Calculated properties

crystal, space group, system, method, result, experimental value
gamma-GaSe, R3m, -, r2SCAN+rVV10, bulk modulus B0 32 GPa, "GaSe (P-6m2): bulk modulus 34 GPa (give or take 2, by compression)"
Rb13Fe17O32, No. 82, -, r2SCAN+U, net magnetization 0.08 μB per atom, -
MnRu2, Cmcm, -, isotropic Eliashberg theory in PBEsol, superconducting critical temperature Tc from the isotropic Eliashberg equations 2.3 K, -
Sr2NiO3, Immm, -, r2SCAN+U, formation energy per atom -2.40 eV/atom, -
NbVO5, No. 62, -, r2SCAN meta-GGA, shear elastic modulus 43 GPa; E-modulus 115 GPa, -
BiScIrO6, No. 149, -, r2SCAN+rVV10, maximum local moment m_max 0.94 Bohr magnetons; Js 0.00 T, -
RuSiO5, P21, -, r2SCAN+rVV10, net magnetization 0.00 μB per atom, -
InGa3O6, P21/c, -, r2SCAN meta-GGA, mass per unit volume 6.12 g cm⁻³; decomposition energy ΔEd (compound minus competing phases) 20 meV/atom; cohesive energy 4.80 eV/atom, -
ScTeI7, No. 148, -, r2SCAN+rVV10, formation energy per atom -0.69 eV/atom, -
CsFe12Si16O48, No. 1, -, r2SCAN+U+rVV10, mass per unit volume 3.41 g cm⁻³; decomposition energy ΔEd (compound minus competing phases) 34 meV/atom, -
ScZr2NbFe8, No. 115, (211) facet, r2SCAN+rVV10, surface formation energy 2.69 J m-2, -
Cs2SrSnI6, P21/c, -, r2SCAN meta-GGA, formation energy per atom -1.48 eV/atom, -